* orthorhombic tridymite (SiO2) in C2221, +1.2% biaxial strain in the (001) plane: mBJ calculated E<sub>g</sub> (direct) 8.723 eV [observed: unstrained SiO2 (P42/mnm): optical gap = 8.75 eV (single crystal, 290 K, optical absorption threshold)]
* InAl<sub>2</sub>P<sub>3</sub> (indium aluminum phosphide) in P3m1, #156, at p = 4 GPa: GW (G₀W₀@LDA) calculated E<sub>g</sub> (direct) 2.628 eV
* InGaAl2O6 in R3, at 7.5 GPa: GW (G₀W₀@PBE) calculated E<sub>g</sub> (direct) 5.736 eV
* HfZr<sub>2</sub>SnO<sub>8</sub> (hafnium zirconium tin oxide) in P-4m2, #115: HSE03 calculated E<sub>g</sub> (direct) 3.544 eV
* CdCl2 in P42/mnm: GLLB-SC calculated E<sub>g</sub> (direct) 4.579 eV [observed: CdCl2 (R-3m): band gap = 6.4 eV (single crystal, near-normal-incidence reflectance)]
* hexagonal gallium monosulfide, -1% isotropic strain within the (0001) plane: HSE06@PBE calculated E<sub>g</sub> (direct) 2.709 eV [observed: unstrained GaS (P63/mmc): smallest direct gap = 2.92 eV (modulated reflectance at room temperature)]
* magnesia (MgO), -2.4% isotropic strain within the (111) plane: PW91 calculated E<sub>g</sub> (direct) 4.827 eV [observed: unstrained MgO (Fm-3m): band gap = 7.7 eV (direct, optical)]
* hafnium orthosilicate (HfSiO<sub>4</sub>) in F-43m, #216, under uniaxial strain of -3.6% in the [111] direction, other dimensions fixed: HSE06@PBE calculated E<sub>g</sub> (direct) 6.418 eV
* ordered W<sub>0.25</sub>Mo<sub>0.75</sub>SSe in P3m1, #156, -2.4% isotropic strain within the (0001) plane: GFN1-xTB (tight binding) (remark: doubtful: it relaxed to a cell whose proportions differ from the given one's by over 8%) calculated E<sub>g</sub> (direct) 1.345 eV
* layered hexagonal scandium mononitride, uniaxial strain ∥ [0001]: -3%: PBEsol0 calculated E<sub>g</sub> (direct) 2.897 eV [observed: unstrained ScN (rock-salt, Fm-3m): smallest direct gap = 2.1 eV]
* scandium orthoaluminate (ScAlO<sub>3</sub>), sheet: DFT (PBEsol) calculated E<sub>g</sub> (direct) 2.196 eV
* ordered K<sub>1.5</sub>Na<sub>1.5</sub>Au<sub>3</sub>As<sub>2</sub> in Cm, #8: DFT (PBEsol) calculated E<sub>g</sub> (direct) 0.332 eV
* ordered ZnS<sub>0.5</sub>Se<sub>0.5</sub> in P3m1, #156: DFT (PBEsol) calculated E<sub>g</sub> (direct) 1.335 eV
* Pt<sub>4</sub>Tl<sub>2</sub>Bi<sub>3</sub>I<sub>3</sub> (platinum thallium bismuth iodide), sheet: DFT (PBEsol) calculated E<sub>g</sub> (direct) 1.179 eV
* lanthanum yttriate (LaYO<sub>3</sub>) in P3m1, #156, +3% isotropic strain within the (0001) plane: DFT (PBE) calculated E<sub>g</sub> (direct) 4.228 eV
* CsBr<sub>2</sub>F in P4/mmm, #123: DFT (PBEsol) calculated E<sub>g</sub> (direct) 1.805 eV
* PdSeS in Pca2<sub>1</sub>, #29, uniaxial strain ∥ [010]: +3%: rev-vdW-DF2 (remark: doubtful: the gap is so narrow that the bands may be crossed or inverted) calculated E<sub>g</sub> (direct) 0.697 eV [observed: unstrained PdSeS (alloy, Pbca): band gap = 0.65 eV]
* In2GaPSb2 in I-4m2: PBE0 calculated E<sub>g</sub> (direct) 1.006 eV
* hexagonal cadmium(II) telluride: DFT (PBEsol) calculated E<sub>g</sub> (direct) 0.660 eV [observed: CdTe (P63mc): band gap = 1.47 eV (film, UV-Vis absorption)]
* LiGaAsCl in I2<sub>1</sub>2<sub>1</sub>2<sub>1</sub>, #24, at p = 6 GPa: HSE06@PBE calculated E<sub>g</sub> (direct) 1.675 eV
* ordered Ta<sub>1.5</sub>Nb<sub>0.5</sub>O<sub>5</sub> in Pm, #6: vdW-DF-C09 calculated E<sub>g</sub> (direct) 2.560 eV
* yttrium orthoscandate (YScO<sub>3</sub>) in R-3c, #167: WC calculated E<sub>g</sub> (direct) 3.719 eV
* rutile titania, +0.5% isotropic strain within the (001) plane: GW (G₀W₀@PBEsol) calculated E<sub>g</sub> (direct) 3.269 eV [observed: unstrained TiO2 (rutile, P42/mnm): smallest direct gap = 3.2 eV]
* cesium strontium chloride (CsSrCl<sub>3</sub>) in P1, #1, [100]–[010] shear strain: +2.25%: HSE06@PBE calculated E<sub>g</sub> (direct) 6.428 eV